- NaBiS2(100) slab in Fdd2, No. 43, slab thickness = 4.1 Å: PBE calculated band gap 2.1 eV; vs lab value: NaBiS2 (alloy, Fm-3m): band gap 1.4 eV (nanostructure, optical absorption)
- BaS(11-20) slab in P6_3/mmc, No. 194, slab thickness = 6.6 Å: WC calculated band gap 1.4 eV; vs lab value: bulk BaS (NaCl type, Fm-3m): band gap 3.81 eV (single crystal, 2 K, indirect, X conduction band to Γ valence band)